formula; space group; system; method; result; expt.
Pt2Sn3; P21/m, monoclinic; +3% biaxial strain in the (010) plane; CHGNet 0.3.0 (machine-learned potential); volume 23.7 Å³/atom; unstrained Pt2Sn3 (P63/mmc): volume = 21.08 Å³/atom (diffraction)
NbRh2; P63/mmc, hexagonal; on the lattice of NbCo2; GGA-PBEsol; density of states within about 0.4 eV of the Fermi level 0.974 states/eV per atom; -
MnNiSeS; Pmm2, orthorhombic; -1% uniaxial strain along [010]; r2SCAN+rVV10; "longest distance from Ni to its first shell of neighbours 2.544 Å; mean transverse strain 0.298 %"; -
RuAl2; I4/mmm, tetragonal; -; GGA-PBEsol; formation energy -0.66 eV/atom; -